DFT results

Ruddlesden–Popper Sr3Ti2O7, -1.6% biaxial strain in the (001) plane; DFT (LDA); energy relative to the unstrained cell 7.661 meV/atom; mean in-plane stress, positive in tension -6.098 GPa
Sr2Cr3As2O2 (I-4m2), -3% biaxial strain in the (001) plane, other dimensions held; hybrid DFT (HSE06); calculated band gap 0.0 eV
potassium metagallate (KGaO2) (#164); DFT-PBEsol (remark: doubtful); hole mass (harmonic mean over directions) 1.301 m_e
CsPdCl3 (#12); DD-r2SCANH; calculated smallest direct gap 5.261 eV
CaF2 (Pnma); PET-MAD-S 1.6 (machine-learned potential) (remark: without LO-TO splitting); top optical phonon 427 cm-1; vs experiment: CaF2 (fluorite, Fm-3m): highest zone-centre phonon 323 cm⁻¹ (single crystal, 300 K, Raman spectroscopy)
In2Ga2As3Sb (#156), at 2 GPa; GFN1-xTB (tight binding); volume 26 Å³/atom
Cu2SnGeAs4 (#82); SevenNet-0 (machine-learned potential); bulk modulus 62 GPa
In6Al2O (#225); SevenNet-0 (machine-learned potential); lowest optical phonon at the zone centre (negative if imaginary) -46.55 cm⁻¹
In3As2Sb (#36); DFT-PBEsol; shear modulus (Hill average) 23.27 GPa; Young's modulus (Hill average) 60.49 GPa; Poisson's ratio (Hill average) 0.300; Vickers hardness (empirical estimate) 3.514 GPa; longitudinal speed of sound in a polycrystal 3.798 km/s; transverse speed of sound in a polycrystal 2.032 km/s
GeSc4STe6 (#164); rVV10; volume 29 Å³/atom
RuNi3 (#139); hybrid DFT (HSE06); mean Fermi velocity 4.159 10⁵ m/s; shear modulus (Hill average) 113.1 GPa; Young's modulus (Hill average) 295.3 GPa; elastic constant C11 343.6 GPa; elastic constant C12 215.8 GPa; elastic constant C13 199.6 GPa
cupric molybdate-III, -3% biaxial strain in the (010) plane; DFT (LDA) (remark: not the ground state); density of states within about 0.4 eV of the Fermi level 0.392 states/eV per atom; largest spin moment on one atom 0.000 μB